First-principles data

Within GGA-PBEsol, trigonal Sn5SiGe6 in P3m1, no. 156 (under biaxial strain of -2% in the (11-20) plane) is found to have an average in-plane stress (σxx + σyy)/2 (tensile > 0) of -2.303 GPa.

monoclinic Pb5Ge3O8 in Cm, no. 8 was studied in rev-vdW-DF2, where its CBM effective mass equals 0.62 m₀.

Within r²SCAN, cubic lead difluoride is found to have a cell volume per atom of 17 Å³/atom. In experiments on it, the volume is 17.46 Å³/atom (diffraction).

orthorhombic ZrGe3O8 in C222, no. 21 was studied in r²SCAN0, where its computed band gap equals 5.5 eV.

orthorhombic thallous iodide was studied in optB88-vdW, where its shear modulus (VRH average) equals 7.13 GPa, its Hill Young's modulus EH equals 18.73 GPa and its Hill-averaged Poisson ratio equals 0.314.

A free-standing 2D crystal of HfSnSe2S2 (uniaxial ΔL/L0 = -1.6% along the in-plane direction orthogonal to a shortest lattice vector) was studied in PET-OMat-S+D3(BJ) (machine-learned potential), where its strain energy Es equals 1.781 meV per atom and its in-plane uniaxial stress (+ tensile, − compressive) equals -0.897 N/m.

Within r²SCAN+rVV10, monoclinic HfSSe in P21/m, no. 11 is found to have a cell volume per atom of 24 Å³/atom.

Within rSCAN, LaBiTi2O6 in P4/mmm is found to have an average DOS within approximately ±0.2 eV of the Fermi level of 0.505 states/eV per atom, a DOS spin polarization near EF of 47.61 % and a largest on-site spin moment of 0.367 Bohr magnetons.

CdZnSSe in Pmm2 was studied in GGA-PBEsol, where its min. optical phonon freq. at Γ (imag. as negative) equals 59.57 cm-1.

rhombohedral MgMnC2O6 in R-3, no. 148 was studied in PBE+U, where its lattice constant a equals 4.761 angstrom and its unit-cell edge length c equals 15.52 angstrom.

Within GGA-PBEsol, hexagonal Hf3P2S3 in P-62m, no. 189 (+2.4% uniaxial deformation along [11-20]) is found to have a mean ε_trans of -0.657 %.

Within HSE, trigonal In5GaN6 in P3m1, no. 156 is found to have a computed minimum direct energy gap of 0.874 eV.

orthorhombic TiTaO4 in Cmmm, no. 65 (-1% uniaxial deformation along [010]) was studied in GGA-PBE, where its average DOS within approximately ±0.2 eV of the Fermi level equals 0.528 states/eV per atom, its DOS spin polarization near EF equals 58.52 %, its largest on-site spin moment equals 0.509 Bohr magnetons, its strain energy Es equals 1.296 meV per atom and its uniaxial tensile stress (negative in compression) equals -3.327 GPa.

monoclinic TaVSe5 in Pm, no. 6 (under biaxial strain of -1% in the (001) plane) was studied in PET-OMat-S+D3(BJ) (machine-learned potential), where its cell volume per atom equals 27 Å³/atom.

Si2GeSn in R3m was studied in GGA-PBEsol, where its cell volume per atom equals 24 Å³/atom.

Sn3GeSi2N8 in Pm (+1.5% biaxial strain in the (001) plane) was studied in GGA-PBE, where its cell volume per atom equals 14 Å³/atom.